First-principles data

Ru₃Rh (No. 221) / PBE / volume: 13.9 Å³/atom
Y2Ga3AlN6 (Cm) / revTPSS / volume: 13.0 Å³/atom
lanthanum yttriate (LaYO₃) (No. 164), ε_biax = +2.4% in the (0001) plane / MACE-MPA-0 (machine-learned potential) / volume: 15.5 Å³/atom
CsCu₂Cl₃ (No. 63), ε_biax = +3% in the (001) plane / r2SCAN / volume: 27.2 Å³/atom; vs observed: unstrained CsCu2Cl3 (Cmcm): volume 26.35 Å³/atom (diffraction)
Ge5Si2C (P3m1), +1% biaxial strain in the (0001) plane / PET-OMat-S (machine-learned potential) / volume: 20.2 Å³/atom
stishovite (silicon(IV) oxide), P = 1.5 GPa / PBE / volume: 8.0 Å³/atom; vs observed: SiO2 (P42/mnm) at ambient pressure: volume 7.77 Å³/atom (diffraction)
Pb₃Zr₂TiO₉ (No. 6), ε_biax = -1.6% in the (010) plane / r2SCAN / volume: 13.8 Å³/atom
AlBN₂ (No. 187) / LDA / volume: 10.7 Å³/atom
ordered Hf₀.₆Ti₀.₄N (No. 166), under uniaxial strain of +0.5% in the [112̄0] direction / MACE-MPA-0 (machine-learned potential) / volume: 10.9 Å³/atom
NaAg₂ (No. 227) / vdW-DF-cx / volume: 20.4 Å³/atom; vs observed: volume 20.72 Å³/atom (diffraction)
fcc Ca (Fm-3m), at 2 GPa / PET-OMAD-S (machine-learned potential) / volume: 36.7 Å³/atom; vs observed: Ca (Fm-3m) at ambient pressure: volume 43.34 Å³/atom (diffraction)
Ba₂NiWS₆ (No. 225) / PBEsol / volume: 20.6 Å³/atom
ordered GaP₀.₂₅As₀.₇₅ (No. 25) / PBE / volume: 23.0 Å³/atom
BiScAl₂O₆ (No. 121), P = 2 GPa / MACE-MPA-0 (machine-learned potential) / volume: 10.3 Å³/atom
La₂AgPbSb₄ (No. 115) / PBE / volume: 29.2 Å³/atom
ordered Sn₀.₅Ge₀.₅Te (No. 31), ε_biax = -2.25% in the (010) plane / rVV10 / volume: 30.9 Å³/atom
TiGeSi₄N₈ (No. 216) / PBEsol / volume: 9.0 Å³/atom
dimagnesium plumbide (Mg₂Pb) (No. 225) / PW91 / volume: 27.7 Å³/atom; vs observed: volume 26.38 Å³/atom (293 K, diffraction)
Ge₂SiN₄ (No. 9), under uniaxial strain of -1% in the [010] direction / r2SCAN / volume: 10.6 Å³/atom
ZrSiS (P4/nmm) / PBEsol / volume: 16.6 Å³/atom; vs observed: volume 16.86 Å³/atom (diffraction)
AuBiSSe (R3m), at 3 GPa / SevenNet-l3i5 (machine-learned potential) / volume: 29.1 Å³/atom
ordered AlP₀.₂₅As₀.₅Sb₀.₂₅ (No. 160) / r²SCAN+D4 / volume: 23.6 Å³/atom
anatase titanium(IV) oxide (No. 141), P = 3 GPa / rSCAN / volume: 11.3 Å³/atom; vs observed: TiO2 (I41/amd) at ambient pressure: volume 11.37 Å³/atom (298 K, diffraction)
lanthanum monoarsenide (LaAs) (No. 216), P = 1 GPa / MACE-MPA-0 (machine-learned potential) / volume: 38.6 Å³/atom; vs observed: LaAs (Fm-3m) at ambient pressure: volume 28.72 Å³/atom (diffraction)
PtCu₂Al₂ (No. 160) / SevenNet-l3i5 (machine-learned potential) / volume: 14.1 Å³/atom
In₃P₂As (No. 21), under uniaxial strain of +1% in the [010] direction / GFN1-xTB (tight binding) / volume: 27.1 Å³/atom
sodium acid fluoride (NaHF₂) (No. 166) / PBE+D4 / volume: 12.2 Å³/atom; vs observed: volume 11.98 Å³/atom (diffraction)
common salt (NaCl) (No. 194) / LDA / volume: 24.9 Å³/atom; vs observed: NaCl (Fm-3m): volume 22.43 Å³/atom (298 K, diffraction)
MgSiO3 (R32), -1.2% uniaxial strain along [1-100] / MACE-MPA-0+D3(BJ) (machine-learned potential) / volume: 8.7 Å³/atom; vs observed: unstrained MgSiO3 (Pbca): volume 10.43 Å³/atom (diffraction)
LiCuS (No. 194), ε_biax = +2% in the (0001) plane / PBE+D3 / volume: 14.7 Å³/atom
InAl₂N₃ (No. 8), ε_biax = -1.6% in the (100) plane / PET-OMat-S+D3(BJ) (machine-learned potential) / volume: 11.8 Å³/atom
titanium orthosilicate (TiSiO₄) (No. 186), ε_biax = -0.5% in the (0001) plane / MACE-MPA-0+D3(BJ) (machine-learned potential) / volume: 20.6 Å³/atom